Simulation summary

When defect chalcopyrite CdIn2Te4 in I-4 is calculated with G0W0 from r²SCAN, the least direct gap by G0W0 from r2SCAN is 1.87 eV and the excess of the least direct gap over the band gap by G0W0 from r2SCAN is 0.00 eV. Experimentally, it has a smallest direct gap of 1.25 eV (293 K, unpolarized, optical absorption).

We ran G0W0 from r²SCAN on FePS in P21/c (start: r²SCAN) and found that its least direct gap by G0W0 from r2SCAN is 0.99 eV and its excess of the least direct gap over the band gap by G0W0 from r2SCAN is 0.15 eV.

When LiSrAs (lithium strontium arsenide) in Pnma (start: r²SCAN) is calculated with G0W0 from r²SCAN, the least direct gap by G0W0 from r2SCAN is 2.16 eV and the excess of the least direct gap over the band gap by G0W0 from r2SCAN is 0.00 eV.

When NaCaLuH6 in P-6 is calculated with G0W0 from r²SCAN, the least direct gap by G0W0 from r2SCAN is 5.86 eV and the excess of the least direct gap over the band gap by G0W0 from r2SCAN is 0.60 eV.

When BaCdTiSe₄ (barium cadmium titanium selenide) in I4̄ (start: r²SCAN) is calculated with G0W0 from r²SCAN, the least direct gap by G0W0 from r2SCAN is 2.14 eV and the excess of the least direct gap over the band gap by G0W0 from r2SCAN is 0.00 eV.

We ran G0W0 from r²SCAN on RbAuP (rubidium gold phosphide) in Cmce (start: r²SCAN) and found that its least direct gap by G0W0 from r2SCAN is 2.01 eV and its excess of the least direct gap over the band gap by G0W0 from r2SCAN is 0.43 eV.

When Cd₃SnSe₅ (cadmium tin selenide) in P1 (start: r²SCAN) is calculated with G0W0 from r²SCAN, the least direct gap by G0W0 from r2SCAN is 1.77 eV and the excess of the least direct gap over the band gap by G0W0 from r2SCAN is 0.00 eV.

When KYS2 in R-3m is calculated with G0W0 from r²SCAN, the least direct gap by G0W0 from r2SCAN is 4.91 eV and the excess of the least direct gap over the band gap by G0W0 from r2SCAN is 0.79 eV.

We ran G0W0 from r²SCAN on cesium tetrachlorogallate in I4₁/a (start: r²SCAN) and found that its least direct gap by G0W0 from r2SCAN is 8.06 eV and its excess of the least direct gap over the band gap by G0W0 from r2SCAN is 0.04 eV.

When SrVO₃F in Pnma (start: r²SCAN) is calculated with G0W0 from r²SCAN, the least direct gap by G0W0 from r2SCAN is 5.29 eV and the excess of the least direct gap over the band gap by G0W0 from r2SCAN is 0.02 eV.

When cadmium silicon phosphide in Pna2₁ (start: r²SCAN) is calculated with G0W0 from r²SCAN, the least direct gap by G0W0 from r2SCAN is 2.56 eV and the excess of the least direct gap over the band gap by G0W0 from r2SCAN is 0.09 eV. Experiment gives CdSiP2 (chalcopyrite, I-42d) a smallest direct gap of 2.75 eV (300 K, A, B, C transitions unresolved, electroreflectance).

When Ac2Ge3O9 in I23 is calculated with G0W0 from r²SCAN, the least direct gap by G0W0 from r2SCAN is 3.82 eV and the excess of the least direct gap over the band gap by G0W0 from r2SCAN is 0.03 eV.

We ran G0W0 from r²SCAN on K4P3H7 in R3 and found that its least direct gap by G0W0 from r2SCAN is 5.29 eV and its excess of the least direct gap over the band gap by G0W0 from r2SCAN is 0.00 eV.

We ran G0W0 from r²SCAN on Sr3PbO4 in Fmm2 (start: r²SCAN) and found that its least direct gap by G0W0 from r2SCAN is 3.94 eV and its excess of the least direct gap over the band gap by G0W0 from r2SCAN is 0.01 eV.

When ZrCuSiAs-type LaZnAsO is calculated with G0W0 from r²SCAN, the least direct gap by G0W0 from r2SCAN is 1.61 eV and the excess of the least direct gap over the band gap by G0W0 from r2SCAN is 0.00 eV. Experimentally, it has a band gap of 1.5 eV (tetragonal ZrCuSiAs-type, quoted from earlier work).

When RaSrHf₂O₆ (radium strontium hafnium oxide) in Cmcm is calculated with G0W0 from r²SCAN, the least direct gap by G0W0 from r2SCAN is 5.95 eV and the excess of the least direct gap over the band gap by G0W0 from r2SCAN is 0.00 eV.